Calculated properties

SnPb2SeTe2 (Cm, monoclinic), (100)-plane biaxial strain: -2.25%, cell clamped out of plane by r2SCAN => mean nearest-neighbour distance 3.078 Å, shortest Se nearest-neighbour distance 2.997 Å, longest Se bond length in the first coordination shell 3.178 Å
HgZn2Sn3P6 (P-4m2) by PET-MAD-S 1.6 (machine-learned potential) (remark: without LO-TO splitting) => highest phonon wavenumber at q = 0 (without LO–TO splitting) 348 cm^-1
PdRh (R-3m, rhombohedral), biaxially strained by +0.75% in the (0001) plane by PBEsol => density of states within about 0.2 eV of the Fermi energy 1.706 states/eV per atom, mean Fermi speed 3.312 10⁵ m/s, strain-induced change in total energy 2.053 meV per atom, direction-averaged in-plane stress σ_ip (positive for tension) 3.366 GPa
ordered Ti0.5Hf0.5O2 (F-43m, cubic), lattice fixed to that of GeHfO4 by PBEsol => static ε_r 4.5 [experiment: unstrained Ti0.5Hf0.5O2 (alloy, Pbcn): static permittivity = 33 (293 K, dielectric measurement at 1 kHz)]
SiGe7 (Cm), at 4 GPa by r2SCAN => a 14.59 Å, lattice parameter b 3.909 Å, unit-cell parameter c 6.768 Å, theoretical density 5.211 g cm⁻³, mean nearest-neighbour distance 2.390 Å, shortest Ge nearest-neighbour distance 2.370 Å
GaYScN3 (P3m1, trigonal), lattice fixed to that of ScInGaN3 by PBEsol => lowest optical phonon frequency at Γ (imaginary shown as negative) 112.7 cm^-1, ε_∞ (isotropic average) 9.844, n_∞ (orientational average) 3.138
Al3NiTb (Pnma, orthorhombic) by PBE => atomic volume 17.6 Å³ per atom
Zr2SrBaO6 (Pmm2, orthorhombic), under uniaxial strain of -1% in the [010] direction by PBEsol => CBM effective mass 0.66 m_0
InCdAgSb2 (Cmc21, orthorhombic), biaxially strained by -1% in the (001) plane by PBE+SOC => density of states within about 0.2 eV of the Fermi energy 0.355 states/eV per atom
Nb (Im-3m), at 16 GPa by PBE => density of states within about 0.2 eV of the Fermi energy 1.421 states/eV per atom, mean Fermi speed 5.927 10⁵ m/s
wurtzite InP (P63mc), +2% biaxial strain in the (0001) plane by rSCAN => calculated E_gap 0.93 eV [experiment: InP (P63mc): band gap = 1.42 eV (nanostructure, 300 K, photoluminescence)]
ZrSi5N8 (R-3m, rhombohedral) by GFN1-xTB (tight binding) => calculated min. direct gap 1.290 eV
K4Cl3Br (R-3m), +3% biaxial strain in the (0001) plane, other dimensions held by PBEsol => mean nearest-neighbour distance 3.211 Å, shortest K nearest-neighbour distance 3.198 Å, longest K bond length in the first coordination shell 3.300 Å
Hf2NiFeO6 (R3, rhombohedral), biaxially strained by +1.5% in the (0001) plane by PBEsol => out-of-plane strain normal to (0001) -1.206 %
Hg2NBr (R3m), at 2 GPa by PBE+D4 => atomic volume 23.4 Å³ per atom
Pd4GeSi (P-6m2) by PET-MAD-S 1.6 (machine-learned potential) => atomic volume 14.5 Å³ per atom
ordered CuCl0.2Br0.8 (I4/mmm, tetragonal) by PBE (remark: doubtful: the gap is so narrow that the bands may be crossed or inverted) => calculated E_gap 0.10 eV
ZrTe2 (P-3m1, trigonal), biaxially strained by +1.5% in the (0001) plane by optB88-vdW => atomic volume 32.4 Å³ per atom
CrWO4 (Cmmm, orthorhombic), under uniaxial strain of +1% in the [001] direction by PBE => atomic volume 10.8 Å³ per atom
Ga2InScO6 (R3, rhombohedral), under uniaxial strain of -2.4% in the [1-100] direction by PBE (remark: doubtful) => hole eff. mass (directional harmonic avg.) 1.843 m_0
Ti2NbPt (Fm-3m) by PET-OMat-S (machine-learned potential) => bulk modulus K 167 GPa
LiAsI4 (C2/m, monoclinic) by PET-OMAD-S+D3(BJ) (machine-learned potential) => lowest optical phonon frequency at Γ (imaginary shown as negative) 48.39 cm^-1
HfSiO4 (I41/amd), +1.12% shear strain between [100] and [001] by PBEsol => calculated min. direct gap 5.500 eV
51R-SiC, biaxially strained by +0.8% in the (0001) plane by PBE => strain-induced change in total energy 2.337 meV per atom, direction-averaged in-plane stress σ_ip (positive for tension) 4.480 GPa
TaW3Mo3 (Cm) by EAM (force field) => arithmetic mean of the Voigt and Reuss shear moduli 127.2 GPa, Hill-averaged Young's modulus 330.4 GPa
epsilon-FeSi, under uniaxial strain of +2.4% in the [001] direction by r2SCAN => calculated E_gap 0.25 eV [experiment: unstrained FeSi (B20 cubic chiral, P213): band gap = 0.06 eV (single crystal, electrical resistivity)]
MoSi3C4 (P3m1, trigonal) by PBEsol (remark: without LO-TO splitting) => highest phonon wavenumber at q = 0 (without LO–TO splitting) 819 cm^-1
AgIrTi6 (Pm-3, cubic) by MACE-MPA-0 (machine-learned potential) (remark: without LO-TO splitting) => highest phonon wavenumber at q = 0 (without LO–TO splitting) 255 cm^-1
WC-type TaC (P-6m2, hexagonal) by optB88-vdW => density of states within about 0.2 eV of the Fermi energy 0.831 states/eV per atom, mean Fermi speed 3.671 10⁵ m/s
In2GeSiO7 (Cm) by PBE => CBM effective mass 0.29 m_0
HfOS (P213, cubic) by PBE => hole eff. mass (directional harmonic avg.) 0.603 m_0, arithmetic mean of the Voigt and Reuss shear moduli 58.12 GPa, Hill-averaged Young's modulus 153.6 GPa, stiffness matrix element C11 219.1 GPa, stiffness matrix element C12 105.2 GPa
Zn5V4 (I4/mmm, tetragonal), biaxially strained by -1.6% in the (001) plane by PBEsol => density of states within about 0.2 eV of the Fermi energy 0.715 states/eV per atom, strain-induced change in total energy 2.958 meV per atom, direction-averaged in-plane stress σ_ip (positive for tension) -1.911 GPa